Calculated properties

[optB86b-vdW] H-MoSTe on WSe2 (bilayer, AbA BaB, Te-Mo-S bottom to top), registry given bottom first, anions in caps, strained to a shared lattice constant a (remark: not checked against measurements): electrostatic potential of the top vacuum region relative to the bottom one = -1381.8 mV, interlayer shear frequency ωS in the rigid-layer model = 18.2 1/cm, interlayer breathing mode frequency in the rigid-layer approximation = 28.3 1/cm
[LC-ωPBE-D3(BJ)/SMD//B3LYP-D4] the aqueous cleavage of the Si-O bond of Si(CH3)3-OSi(OH)3 (a cluster model of a silylated oxide or low-k film) by water (helped by NH3), 3 further explicit waters, etchant at 1 mol/L, direct path with no adduct (remark: this method missed its lab check): free energy of the pre-reaction complex with respect to the isolated reactants at 25 °C = 11.7 kJ mol⁻¹, Gibbs energy of the transition state relative to the separated reactants (Si-O forms, Si-O breaks and H transfer, 25 °C) = 90.5 kJ/mol, ΔG of the product complex vs. separated reactants (25 °C) = 24.3 kJ mol⁻¹
[r2SCAN+rVV10] La-substituted wurtzite AlN (8.33% cation-site substitution), (0001) film, -1% epitaxial strain, one Al44La4N48 SQS supercell: effective coordination number (ECN) of Al = 4.0, mean Al bond length = 1.895 Å, effective coordination number (ECN) of La = 4.1, mean La bond length = 2.301 Å, effective coordination number (ECN) of N = 3.7, mean N bond length = 1.899 Å
[r2SCAN + a Boltzmann size-effect model] CuS2 (Pnnm), monocrystalline with (001) top facet, current flow along [100], zero surface specularity (remark: not checked against measurements; its bulk resistivity comes from a calculation that missed its lab check): square-wire resistivity at 295 K and 5 nm linewidth = 33.7 μΩ·cm, square-wire resistivity at 295 K and 10 nm linewidth = 25.1 μΩ·cm, square-wire resistivity at 295 K and 20 nm linewidth = 20.8 μΩ·cm
[RPBE on rescaled PBEsol geometries] Pt (Fm-3m), free-standing 1.01 nm diameter [100] nanowire, 21 atoms per repeat (remark: not checked against measurements): energy per atom relative to the bulk crystal at 0 K = 0.645 eV per atom, effective surface energy γ_eff at 0 K (excess energy per nominal area) = 1.68 J/m^2
[PBEsol] Y-substituted wurtzite AlN (8.33% cation-site substitution), (0001) film, -3% epitaxial strain, one Al44Y4N48 SQS supercell, single-domain state (remark: not checked against measurements): stiffness matrix element C11 = 371 GPa, stiffness matrix element C12 = 170 GPa, stiffness matrix element C13 = 124 GPa, stiffness matrix element C33 = 372 GPa, stiffness matrix element C44 = 82 GPa
[LC-ωPBE-D3(BJ)/SMD//B3LYP-D4] rupture of the Si–O bond of SiF3-OSiH3 (a molecular model of SiO2) by F⁻-assisted water attack in aqueous medium, 3 additional explicit water molecules, 1 M etchant, associative mechanism (remark: this method missed its lab check): free energy of the pre-reaction complex with respect to the isolated reactants at 25 °C = 34.5 kJ mol⁻¹, Gibbs energy change from the separated reactants to the first intermediate (adduct) at 25 °C = -29.4 kJ mol⁻¹, G(TS2) − ΣG(isolated reactants) for the Si–O bond-forming step at 25 °C = -11.1 kJ mol⁻¹, Gibbs free energy of the second intermediate (adduct) relative to the separated reactants at 25 °C = -30.3 kJ mol⁻¹, ΔG(separated reactants → adduct IM3) at 25 °C = 3.6 kJ mol⁻¹, relative Gibbs free energy of transition state 4 at 25 °C (Si–F bond cleavage and H transfer, separated reactants = 0) = 23.9 kJ mol⁻¹
[r2SCAN+rVV10//rev-vdW-DF2] the reaction CH4* → CH3* + H* on Co/Si-terminated CoSi(100) (remark: the same calculation in rev-vdW-DF2 missed its lab check; the slab's lower magnetic state isn't used): reaction barrier measured from the adsorbed reactant = 0.67 eV, saddle-point energy with respect to the gaseous reactant = 0.38 eV
[r²SCAN] substitutional germanium (Ge_Zn) with additional hydrogen near the a-Al2O3/a-InGaZn4O7 heterointerface, 2.3 Å deep in a-InGaZn4O7, measured from interface 1 (remark: one site in one model; its depth differs with its charge; not checked against measurements): detachment energy of hydrogen as a free atom when the Fermi level lies at the valence band edge of amorphous InGaZn4O7 = 3.32 eV, energy gain on capture of a free H atom (positive if bound), Fermi level at the centre of the a-InGaZn4O7 gap = 2.66 eV, binding energy with respect to atomic H (positive = exothermic binding) at EF = EC of amorphous InGaZn4O7 = 2.00 eV
[PBE0-D3(BJ)/SMD//B3LYP-D4] the aqueous cleavage of the Ti-N bond of Ti(OOH)(OH)2-NHTi(OH)3 (a cluster model of titanium nitride in peroxide) by water, 3 further explicit waters, in pure water, hydrolysis (remark: this method missed its lab check; includes the metal's uptake of water; the metal may hold too few waters; forms with a further bridge, which can be much lower, were left out): free energy of the pre-reaction complex with respect to the isolated reactants at 25 °C = -8.9 kJ mol⁻¹, free-energy barrier from the separated reactants for Ti–O bond formation and Ti–N bond cleavage with hydrogen transfer at 25 °C = 16.4 kJ mol⁻¹, ΔG of the product complex vs. separated reactants (25 °C) = -77.8 kJ mol⁻¹
[transition-state theory with Eckart tunneling on PW6B95-D3(BJ)//ωB97X-D3(BJ)] silylation channel of the gas-phase NbF5 + SiHCl3 reaction leading to Nb(SiCl3)F4 + HF (remark: not checked against measurements): log₁₀ of the rate coefficient in cm³ molecule⁻¹ s⁻¹ at 100 °C in the high-pressure limit = -37.6, log₁₀ of the rate coefficient in cm³ molecule⁻¹ s⁻¹ at 200 °C in the high-pressure limit = -32.8, log₁₀ of the rate coefficient in cm³ molecule⁻¹ s⁻¹ at 300 °C in the high-pressure limit = -29.6, log₁₀ of the rate coefficient in cm³ molecule⁻¹ s⁻¹ at 400 °C in the high-pressure limit = -27.3
[r2SCAN+rVV10] pristine Rh(111), surface Rh atom (bonded to 9 Rh, and to Ga of the adsorbate; level with the adsorbate-free surface's top heavy atom; one of 2 alike) beside reacted GaEt3 (split into C2H5Ga (on Rh) and 2 × C2H5 (on Rh)), surface coverage 1.01 nm⁻² (remark: other products may be lower): minimum bond distance r_min(Rh–Rh) = 2.63 Å, upper end of the Rh–Rh bond-length range = 2.78 Å, distance from surface Rh to the bonded Ga atom of the adsorbate = 2.41 Å
[r2SCAN+rVV10] otherwise clean Si(001)-2×1 with rebonded SB steps, reaction H* + H* → H2(g) (recombinative desorption) at two neighbouring rebonded atoms at a step's foot (Si-H and Si-H), 4.73 nm² cell (remark: this method missed its lab check on barriers; a structure isn't fully relaxed; no saddle was found; other bonds change too; the steps were kept buckled, though a level form with spins is lower in some methods): reaction barrier = 2.30 eV
[r2SCAN+rVV10] bare AlN(10-10), band of the symmetric Si-C stretch of CH3 bonded to Si (mixed with the skeletal bend at Al bonded to four N; one mode per cell) at the reacting site after the step SiMe3(NMe2) → SiMe3* + NMe2*, lateral cell size 0.9 nm² (remark: the product may have lower forms): harmonic frequency = 647 1/cm, harmonic wavenumber with deuterium substituted for hydrogen = 598 1/cm
[PBE0-D3(BJ)] gaseous Ta(iBu)F4: molecular dipole = 2.26 D, HOMO eigenvalue = -8.75 eV, calculated ΔE_HOMO-LUMO = 6.59 eV, ZPVE = 340.8 kJ mol⁻¹, S°_298 = 467 J/(mol K), strongest infrared absorption peak, harmonic wavenumber = 704 1/cm
[r²SCAN] Al2Sr3Si2 (Immm), lattice parameters a < b < c: cell parameter a = 4.205 Å, b = 4.850 Å, unit-cell edge length c = 19.187 Å; vs expt.: a = 4.07, b = 4.825, c = 18.991 Å (diffraction, on the paper's own axes)